Calculated properties

| Crystal | Space group | System | experiment | Theory | Remark | Result |
|---|---|---|---|---|---|---|
| InNiLa | P31m | nickel-site palladium (6-fold site), 1 out of 9 | - | r2SCAN+rVV10 | - | density of electronic states g(E) within roughly 0.4 eV on either side of the Fermi level 0.680 states/eV per atom |
| Ti5Co | P63/mmc | neutral Ti vacancy (12-fold site), 36-atom cell | - | r²SCAN | doubtful: the average over energy may be far from the value at the Fermi level itself, and can even change the other way | density of electronic states g(E) within roughly 0.4 eV on either side of the Fermi level 1.132 states/eV per atom |
| Cu2Sb-type AlMnGe | - | - | ordered moment 1.4 μB (powder, for Mn, neutron diffraction) | PBEsol | - | density of electronic states g(E) within roughly 0.4 eV on either side of the Fermi level 0.564 states/eV per atom; spin polarization near the Fermi level -38.66 %; largest local spin magnetic moment μ_spin 1.809 μB |
| PdPt2Co5 | I4/mmm | - | - | PBEsol | - | density of electronic states g(E) within roughly 0.4 eV on either side of the Fermi level 1.159 states/eV per atom; spin polarization near the Fermi level -59.69 %; largest local spin magnetic moment μ_spin 1.843 μB |
| Au3Pt | Pmm2 | - | - | LDA | - | density of electronic states g(E) within roughly 0.4 eV on either side of the Fermi level 0.452 states/eV per atom |
| Cu3AgCo3 | P6_3mc | - | - | PBEsol | - | density of electronic states g(E) within roughly 0.4 eV on either side of the Fermi level 0.734 states/eV per atom; spin polarization near the Fermi level -53.04 %; largest local spin magnetic moment μ_spin 1.602 μB |
| Ga2Co3Ge2 | C2/m | - | - | HSE06 | - | density of electronic states g(E) within roughly 0.4 eV on either side of the Fermi level 0.305 states/eV per atom |
| IrCa2O4 | Cmmm | neutral calcium-site vacancy, 28-site supercell | - | MS-B86bl | - | density of electronic states g(E) within roughly 0.4 eV on either side of the Fermi level 0.495 states/eV per atom |
| BaLaTi2O6 | P4/mmm | - | - | TASK | - | density of electronic states g(E) within roughly 0.4 eV on either side of the Fermi level 0.279 states/eV per atom |
| SnZr6Mg | P-6m2 | tin-site gallium, 1 out of 6 | - | N12 | - | density of electronic states g(E) within roughly 0.4 eV on either side of the Fermi level 0.983 states/eV per atom |
| BaCo2Si2 | I4/mmm | - | - | r²SCAN | - | density of electronic states g(E) within roughly 0.4 eV on either side of the Fermi level 0.414 states/eV per atom |
| GaTi4Ge7 | C2 | germanium-site silicon (site 1 of 5), 1 out of 28 | - | r²SCAN | - | density of electronic states g(E) within roughly 0.4 eV on either side of the Fermi level 0.271 states/eV per atom |
| In2Ni2Rh4BC | I4/mmm | - | - | HSE06 | doubtful: the average over energy may be far from the value at the Fermi level itself, and can even change the other way | density of electronic states g(E) within roughly 0.4 eV on either side of the Fermi level 0.284 states/eV per atom |
| InZrSeS | R3m | zirconium-site tungsten, 1 out of 7 | - | r2SCAN-L | doubtful: the cells may differ in a second way, such as a distortion that only some of them made, so their differences needn't come from the stated change | density of electronic states g(E) within roughly 0.4 eV on either side of the Fermi level 0.403 states/eV per atom |
| CsCl-type CoSi | - | silicon-site zinc, 1 out of 16 | - | HSE06 | - | density of electronic states g(E) within roughly 0.4 eV on either side of the Fermi level 0.103 states/eV per atom; spin polarization near the Fermi level 47.08 %; net μ_spin per cell 14.39 μB; largest local spin magnetic moment μ_spin 1.069 μB |
| Mn3Nb2Ta | P4/mmm | neutral hydrogen at an interstitial site, 24-site supercell | - | HSE06 | - | density of electronic states g(E) within roughly 0.4 eV on either side of the Fermi level 0.225 states/eV per atom |
| Ca3Sr2Ba | P4/mmm | neutral nitrogen at an interstitial site, 24-site supercell | - | r2SCAN-L | - | density of electronic states g(E) within roughly 0.4 eV on either side of the Fermi level 1.378 states/eV per atom |
| Ga3NbTi4 | I4/mmm | - | - | r²SCAN | - | density of electronic states g(E) within roughly 0.4 eV on either side of the Fermi level 0.543 states/eV per atom |
| IrTi3O | I4/mcm | neutral oxygen-site vacancy, 30-site supercell | - | HISS | - | density of electronic states g(E) within roughly 0.4 eV on either side of the Fermi level 0.435 states/eV per atom |
| ScIrO4 | P21/c | Pd substituting for Ir, 1 in 8 | - | r²SCAN | - | density of electronic states g(E) within roughly 0.4 eV on either side of the Fermi level 0.548 states/eV per atom |
| VTa3Hf2C6 | P3m1 | - | - | HISS | - | density of electronic states g(E) within roughly 0.4 eV on either side of the Fermi level 0.221 states/eV per atom |
| A15 SnV3 | - | vanadium-site molybdenum, x_Mo = 4.17% | - | HISS | - | density of electronic states g(E) within roughly 0.4 eV on either side of the Fermi level 0.669 states/eV per atom |
| MoTa5N6 | P-6 | - | - | r2SCAN+D3(BJ) | - | density of electronic states g(E) within roughly 0.4 eV on either side of the Fermi level 0.280 states/eV per atom |
| Cu2AgI4 | I-4 | iodine-site bromine, 1 out of 20 | - | r²SCAN | - | density of electronic states g(E) within roughly 0.4 eV on either side of the Fermi level 0.772 states/eV per atom |